Simulation summary

DFT-LDA run on InNbO4 (space group Pnc2), -1.2% biaxial strain in the (001) plane finished: theoretical direct gap E_g,dir = 3.393 eV
optB86b-vdW run on trigonal W4S5Se3 (space group P3m1), P = 1.5 GPa finished: theoretical direct gap E_g,dir = 0.780 eV
WC run on hexagonal NaKS (space group P6_3/mmc) finished: theoretical direct gap E_g,dir = 2.270 eV
r2SCAN meta-GGA run on trigonal BGa3Al4N8 (space group P3m1) finished: theoretical direct gap E_g,dir = 3.507 eV
HSE12 run on monoclinic ZrHf3S8 (space group P2/m) finished: theoretical direct gap E_g,dir = 1.598 eV
TASK run on tetragonal SnSiO4 (space group I-4) finished: theoretical direct gap E_g,dir = 5.578 eV
DFT (PBEsol) run on Li2HfWO6 (space group R-3) finished: theoretical direct gap E_g,dir = 3.086 eV
optPBE-vdW run on rhombohedral SnBaF6 (space group R-3m), constrained to the BaIrF6 lattice finished: theoretical direct gap E_g,dir = 4.902 eV
WC run on zinc-blende ZnTe finished: theoretical direct gap E_g,dir = 1.218 eV; vs experiment: band gap = 2.28 eV (298 K)
HSE06 hybrid DFT run on rhombohedral Lu3LaO6 (space group R3), constrained to the LaY3O6 lattice finished: theoretical direct gap E_g,dir = 5.536 eV
DD-RSH-CAM run on tetragonal HfO2, [001] axis strained uniaxially by +3% finished: theoretical direct gap E_g,dir = 7.442 eV; vs experiment: unstrained HfO2 (monoclinic, P21/c): smallest direct gap = 5.61 eV (powder, 300 K, diffuse reflectance)
rVV10 run on trigonal Al2In2SeTe3 (space group P3m1) finished: theoretical direct gap E_g,dir = 0.327 eV
DD-r2SCANH run on rhombohedral SnPS3 (space group R-3), -3% uniaxial deformation along [11-20], cell otherwise fixed finished: theoretical direct gap E_g,dir = 2.633 eV
DFT (PBEsol) run on rhombohedral ZnHg2Mg2S5 (space group R3m) finished: theoretical direct gap E_g,dir = 0.765 eV
HISS run on rhombohedral ZnBeSe2 (space group R-3m) (remark: doubtful) finished: theoretical direct gap E_g,dir = 0.889 eV
GLLB-SC run on MgZnCd2Te4 (space group Cm), +3% biaxial strain in the (010) plane, other dimensions held finished: theoretical direct gap E_g,dir = 1.556 eV
r2SCAN+rVV10 run on orthorhombic ZnHgCd2STe3 (space group Amm2) (remark: doubtful: the gap is so narrow that the bands may be crossed or inverted) finished: theoretical direct gap E_g,dir = 0.135 eV
HISS run on orthorhombic RhZnScO4 (space group Imma), biaxial ε_∥ = +1.5%, (100) plane finished: theoretical direct gap E_g,dir = 3.657 eV
DFT (PBEsol) run on alpha-CdSO4 (space group Pmn2_1), P = 2 GPa finished: theoretical direct gap E_g,dir = 3.647 eV
DFT (PBEsol) run on chalcopyrite BeGeN2 finished: theoretical direct gap E_g,dir = 3.170 eV; vs experiment: BeGeN2 (Pmc21): band gap = 4.9 eV (powder, diffuse reflectance)
PBEsol+D3(BJ) run on wurtzite BeSe finished: theoretical direct gap E_g,dir = 4.129 eV; vs experiment: BeSe (zincblende, F-43m): smallest direct gap = 5.5 eV (direct gap at zone centre)
HSE06 hybrid DFT run on tetragonal Zn3HgO4 (space group P-4m2) finished: theoretical direct gap E_g,dir = 1.062 eV, hole effective mass (harmonic mean over directions) = 0.505 m_0
TPSSh run on orthorhombic Au2KRbSeS (space group Amm2), biaxial ε_∥ = -0.5%, (001) plane finished: theoretical direct gap E_g,dir = 2.894 eV
MGGAC run on trigonal B3GaP4 (space group P3m1) finished: theoretical direct gap E_g,dir = 1.581 eV